Crystal	Symmetry	System	Functional	Remark	Result	measured
ordered Hg0.5Cd0.5S	P3m1	fixed HgZnS2 cell	DFT (PBEsol)	-	calculated Eg^dir 0.328 eV	-
Na12Au2CuAgO8	Amm2	-	HSE06 hybrid DFT	-	calculated band gap Eg 2.95 eV	-
Fe3Co4PtNi4	Pmm2	-	vdW-DF-C09	doubtful: it includes the strain energy of another functional's geometry	heat of formation -0.07 eV/atom	-
FeCo3	P4/mmm	+2% biaxial strain in the (100) plane	PET-OMat-S (machine-learned potential)	-	volume per atom 11.4 Å³ per atom	-
ordered Cd0.5Zn0.5Te	P-4m2	-	DFT (PBE)	-	elastic stiffness c33 54.14 GPa; elastic stiffness c44 22.83 GPa; Poisson's ratio (Voigt–Reuss–Hill average) 0.308; longitudinal sound velocity vl (polycrystalline) 3.354 km/s; transverse sound velocity vt of the polycrystalline aggregate 1.765 km/s; elastic Debye temperature θD 183.6 K	-
Cd4HgTe5	Imm2	-	DFT-LDA	-	harmonic mean of the directional hole effective masses 0.086 m_0	-
C15 LaAl2	-	-	DFT (PBEsol)	-	crystal density 4.892 g/cm3; average nearest-neighbour interatomic distance 3.014 angstrom; lattice constant a 8.061 angstrom; mean distance d_avg of the 16 nearest atoms from the La site 3.379 angstrom	density 4.74 g/cm³ (X-ray density), a = 8.125 Å (C15)
AlV	P4/mmm	-	DFT (PBE)	-	D(E) averaged from about 0.2 eV below to about 0.2 eV above EF 0.734 states/eV per atom; average vF 3.590 10⁵ m/s; elastic stiffness c11 310.8 GPa; elastic stiffness c12 27.43 GPa; elastic stiffness c13 96.25 GPa; elastic stiffness c33 235.2 GPa	-
ordered Sn0.625Ge0.125Si0.25	Cm	-	GFN1-xTB (tight binding)	-	volume per atom 29.1 Å³ per atom	-
PbSnSe3 (lead tin selenide)	-	two-dimensional structure, uniaxial strain εyy = +1.2%, y in-plane and ⊥ shortest lattice vector	rev-vdW-DF2	-	average nearest-neighbour interatomic distance 2.793 angstrom; thickness between the outermost atoms 7.197 angstrom; minimum first-shell coordination distance d_min of Se 2.772 angstrom; maximum first-shell bond length around selenium 2.830 angstrom; transverse in-plane strain ε_trans -0.221 %	-
TiPtSi (titanium platinum silicide)	F-43m	-	DFT (PBEsol)	-	heat of formation -0.96 eV/atom	-
Si3As4	P-43m	on the lattice of Ge3As4	r2SCAN+SOC	-	bulk modulus B 47 GPa	-
V2TaMoO8 (vanadium tantalum molybdenum oxide)	Cmmm	-2.25% uniaxial deformation along [100], cell otherwise fixed	SevenNet-l3i5 (machine-learned potential)	-	elastic strain energy 12.08 meV/atom; uniaxial stress σ (positive in tension) -8.981 GPa	-
NbVO5 (niobium vanadium oxide)	Cm	under biaxial strain of -2.4% in the (001) plane	r2SCAN meta-GGA	doubtful	harmonic mean of the directional hole effective masses 2.120 m_0; elastic strain energy 15.04 meV/atom	-
intermetallic NbTi	Pm-3m	-	SCAN	-	volume per atom 17.3 Å³ per atom	-
MnVNP	Cc	+1.6% (001) biaxial strain, out-of-plane dimension fixed	MACE-MPA-0 (machine-learned potential)	-	elastic strain energy 4.658 meV/atom; average in-plane stress (tensile positive) 3.990 GPa	-
SrGe2Si2	P-3m1	-	rSCAN	-	volume per atom 23.0 Å³ per atom	-
TaSiC2	Pmm2	-	DFT-LDA	-	D(E) averaged from about 0.2 eV below to about 0.2 eV above EF 0.370 states/eV per atom	-
ZnTiO2Cl2	Pmm2	-	DFT-LDA	doubtful	electron band mass 1.03 m_0	-
TaNb2VC2 (tantalum niobium vanadium carbide)	Cm	-	MACE-MPA-0 (machine-learned potential)	-	Hill shear modulus 79.17 GPa; Hill-averaged Young's modulus 213.0 GPa; Poisson's ratio (Voigt–Reuss–Hill average) 0.345; longitudinal sound velocity vl (polycrystalline) 6.035 km/s; transverse sound velocity vt of the polycrystalline aggregate 2.933 km/s; elastic Debye temperature θD 414.3 K	-
TaNbTiN3 (tantalum niobium titanium nitride)	P-6m2	+1% [11-20] uniaxial strain	DFT (PBE)	-	mean transverse normal strain -0.221 %	-
KRu4O8	I4/m	+1% uniaxial strain along [001], other dimensions held	DFT (PBE)	-	D(E) averaged from about 0.4 eV below to about 0.4 eV above EF 0.679 states/eV per atom; elastic strain energy 1.185 meV/atom; uniaxial stress σ (positive in tension) 3.708 GPa	-
LaAs2FeO6	R3	on the lattice of LaSb2FeO6	HSE06 hybrid DFT	-	calculated band gap Eg 2.88 eV	-
BiSbS3	-	two-dimensional structure, biaxial in-plane strain ε = +3%	HSE06@PBE	-	calculated Eg^dir 1.748 eV	-
ZrTa6C7 (zirconium tantalum carbide)	R-3m	under biaxial strain of +1.5% in the (0001) plane	DFT (PBEsol)	-	lattice constant a 3.207 angstrom; unit-cell parameter c 53.65 angstrom; crystal density 13.15 g/cm3; average nearest-neighbour interatomic distance 2.241 angstrom; minimum first-shell coordination distance d_min of C 2.233 angstrom; maximum first-shell bond length around carbon 2.314 angstrom	-
ordered Sn2PbSe1.5Te1.5	P2/m	pressure: 4 GPa	PET-OMat-S (machine-learned potential)	-	volume per atom 28.8 Å³ per atom	-
L12 TaCo3	Pm-3m	under biaxial strain of +0.75% in the (110) plane	BLYP	-	volume per atom 12.6 Å³ per atom	unstrained TaCo3 (Pm-3m): volume 12.36 Å³/atom (diffraction)
CrNbS4 (chromium niobium sulfide)	-	two-dimensional structure	WC	-	magnetic moment per atom 0.00 μB per atom	-
antifluorite Li2Se	Fm-3m	-	r2SCAN+D3(BJ)	-	calculated Eg^dir 4.169 eV	-
ordered Mg0.5Cd0.25Zn0.25S	I-42m	under biaxial strain of -2.4% in the (001) plane	DFT (PBE)	-	elastic strain energy 5.346 meV/atom; average in-plane stress (tensile positive) -1.532 GPa	-
rock-salt TlI	-	-	r2SCAN meta-GGA	-	calculated band gap Eg 2.35 eV	TlI (Cmcm): band gap 2.8 eV
Ti3Ta3Ru4Cu2	P-3m1	-	r2SCAN meta-GGA	-	volume per atom 14.9 Å³ per atom	-